NiO (Fm-3m) was studied in PBE0, where its polycrystalline shear modulus G equals 108 GPa, its isotropic modulus of elasticity E equals 277 GPa, its effective isotropic Poisson ratio equals 0.284, its second-order elastic constant C$_{11}$ equals 391 GPa, its second-order elastic constant C$_{12}$ equals 124 GPa and its second-order elastic constant C$_{13}$ equals 124 GPa. Measurements on it find a shear modulus of 90.77 GPa (single crystal, 298 K), a Young's modulus of 231.9 GPa (single crystal, 298 K), a Poisson's ratio of 0.28 (single crystal, 298 K), a C11 of 344.6 GPa (bunsenite, single crystal, 298 K) and a C12 of 125 GPa (NaCl-type, 296 K).
Within optB86b-vdW, NiAs-type SnPt (P6$_{3}$/mmc, hexagonal) is found to have an a-axis lattice constant of 4.150 Å and a cell length c of 5.485 Å. When it is measured, a = 4.1, c = 5.43 Å (NiAs type, composition may deviate from nominal).
hexagonal Zr$_{5}$Ge$_{3}$ (P6$_{3}$/mcm, hexagonal) was studied in r2SCAN, where its ΔE$_{f}$ equals -0.88 eV per atom.
jamesonite FePb$_{4}$Sb$_{6}$S$_{14}$ was studied in PBEsol, where its ΔE$_{f}$ equals -0.37 eV per atom.
TiN was studied in r²SCAN+rVV10, where its ΔE$_{f}$ equals -2.02 eV per atom. In experiments on TiN (Fm-3m), the formation enthalpy is -338.1 kJ/mol (cubic, 298 K).
Th3P4-type La$_{3}$S$_{4}$ was studied in MS2, where its polycrystalline shear modulus G equals 28.2 GPa, its isotropic modulus of elasticity E equals 75.9 GPa, its effective isotropic Poisson ratio equals 0.347, its second-order elastic constant C$_{11}$ equals 115 GPa, its second-order elastic constant C$_{12}$ equals 66.1 GPa and its second-order elastic constant C$_{13}$ equals 66.1 GPa.
Within HSE06, cubic NdB$_{6}$ (Pm$\bar{3}$m, cubic) (remark: 4f levels left out) is found to have a calculated band gap E$_{g}$ of 0.00 eV.
Within vdW-DF-cx, half-Heusler CoZrSb is found to have a longitudinal sound speed c$_{l}$ of 5.62 km/s, a speed of sound (shear) of 3.19 km/s and a Debye temperature (Θ$_{D}$) of 399 K. As measured, it has a longitudinal speed of sound of 5.488 km/s (half-Heusler, ceramic), a transverse speed of sound of 3.123 km/s (polycrystal, 96% dense, ultrasonic pulse-echo) and a Debye temperature of 392 K (polycrystal, from elastic constants, from speeds of sound).
tetragonal Cd$_{12}$Ge$_{17}$B$_{8}$O$_{58}$ (P$\bar{4}$, tetragonal) was studied in PBEsol, where its ΔE$_{f}$ equals -1.77 eV per atom.
cubic Laves phase Al$_{2}$Gd was studied in vdW-DF-cx, where its net magnetic moment μ equals 2.46 μB/atom. Experiment gives it a saturation moment per atom of 2.33 μB (C15).
Within RPBE, BaZnF4 (Cmc21) is found to have an electronic contribution to the dielectric constant of 2.41.
Within r²SCAN+rVV10, orthorhombic W$_{2}$BiSmO$_{9}$ (Pnma, orthorhombic) is found to have an atomic volume of 14.0 Å3/atom. Experiment gives it a volume of 14.09 Å³/atom (293 K, diffraction).